First-principles data

Experimentally, LiO (P63/mmc) at ambient pressure has an optical gap of 3.0 eV (powder, 295 K, UV/Vis diffuse reflectance). With Hartree-Fock, we obtain for hexagonal lithium peroxide (LiO) in P-6m2 (under 8 GPa pressure) a computed smallest direct gap of 14.81 eV.
Calculations on trigonal Sc2InGaO6 in P-3m1 (uniaxially strained by -2% along [0001]) with SG4 yield a lowest optical phonon at the zone centre (negative if imaginary) of 69.90 cm⁻¹.
With hybrid DFT (HSE06), we obtain for triclinic TaNbAs2P2 in P1 an energy of mixing from TaNbAs4 and TaNbP4 in the Cm structure of 20.34 meV/atom.
Calculations on trigonal Mo3RuN4 in P-3m1 with hybrid DFT (HSE06) yield a computed band gap of 0.00 eV.
When AgGaSe2 (I-42d) is measured, the formation enthalpy is -239.4 kJ/mol, or -0.6203 eV/atom (298 K, EMF). Calculations on AgGaSe2 in R-3m with rMS-RPBEl yield an energy of formation of -0.18 eV/atom.
Calculations on trigonal ordered Mg0.25Cd0.75Te in P3m1 (uniaxially strained by -1% along [1-100]) with DFT-LDA yield a computed smallest direct gap of 0.714 eV.
Calculations on orthorhombic GaAlB2P4 in Amm2 with revM06 yield a computed smallest direct gap of 2.712 eV.
With LAK, we obtain for δ-Pd2Al3 a computed band gap of 0.00 eV.
With r2SCAN-L, we obtain for orthorhombic K3Na6As2P in Immm (-3% (010) biaxial strain) a computed band gap of 1.21 eV.
Calculations on CaBa4Se3S2 in Cm with r2SCAN-L (remark: doubtful: it includes the strain energy of another functional's geometry) yield an energy of formation of -2.27 eV/atom.
With DFT (PBEsol), we obtain for trigonal ordered Rb0.5Cs2.5P in P3m1 a density of states within about 0.2 eV of the Fermi level of 0.419 states/eV per atom, a shear modulus (Hill average) of 2.66 GPa, a Young's modulus (Hill average) of 7.42 GPa, an elastic constant C11 of 15.19 GPa, an elastic constant C12 of 13.87 GPa and an elastic constant C13 of 4.75 GPa.
Calculations on CuYIn in P63/mmc with HISS yield a computed band gap of 0.00 eV.
With DFT-LDA, we obtain for orthorhombic Ta2VB4 in Immm a volume of 9.6 Å³/atom.
With DFT (r2SCAN), we obtain for monoclinic Ta10AgAu in C2/m a volume of 17.8 Å³/atom.
With MACE-MPA-0 (machine-learned potential), we obtain for tetragonal Ni2AuAg3 in P4/mmm a shear modulus (Hill average) of 36.77 GPa, a Young's modulus (Hill average) of 99.33 GPa, an elastic constant C11 of 181.0 GPa, an elastic constant C12 of 64.71 GPa, an elastic constant C13 of 96.20 GPa and an elastic constant C33 of 125.9 GPa.
With DFT (r2SCAN), we obtain for HfZr3V4N4 in I4mm an energy of formation of -1.36 eV/atom.
In the lab, unstrained CdO (Fm-3m) shows a volume of 12.94 Å³/atom (diffraction). With DFT (r2SCAN), we obtain for CdO in Fm-3m (+1.6% biaxial strain in the (001) plane) a volume of 13.2 Å³/atom.
With hybrid DFT (HSE06), we obtain for tetragonal LaGa6Si in P4/mmm (remark: without LO-TO splitting) a top optical phonon of 261 cm-1.
With hybrid DFT (HSE06), we obtain for monoclinic Lu2BiAsO8 in C2 a computed smallest direct gap of 3.105 eV.
Calculations on tetragonal Sc4RhIn in P4/mmm with DFT (r2SCAN) yield a density of 5.176 g/cm³, a mean distance to the nearest neighbour of 2.945 Å, a lattice constant a of 3.312 Å, a lattice constant c of 11.63 Å and a mean distance from the Sc site to its first shell of neighbours of 3.167 Å.
Calculations on monoclinic Sr4PdPt3As4 in C2 with DFT (r2SCAN) yield a density of states within about 0.4 eV of the Fermi level of 0.399 states/eV per atom, a highest zone-centre vibration of the computed cell of 215.5 cm⁻¹ and an energy of mixing from SrPtAs and SrPdAs in the I41md structure of -1.815 meV/atom.
Calculations on cubic Ca6InGaO2 in Fm-3m with DFT (r2SCAN) yield a density of 3.398 g/cm³, a mean distance to the nearest neighbour of 2.607 Å, a lattice constant a of 9.631 Å, a mean distance from In to its 12 nearest neighbours of 3.405 Å and a mean distance from Ga to its 12 nearest neighbours of 3.405 Å.
With MACE-MPA-0 (machine-learned potential), we obtain for Ge2HfO4 in P42/mbc an elastic constant C44 of 21.02 GPa and a Poisson's ratio (Hill average) of 0.333.
Calculations on tetragonal Li2TlPO4 in I-42m with HLE16 yield a computed band gap of 5.24 eV.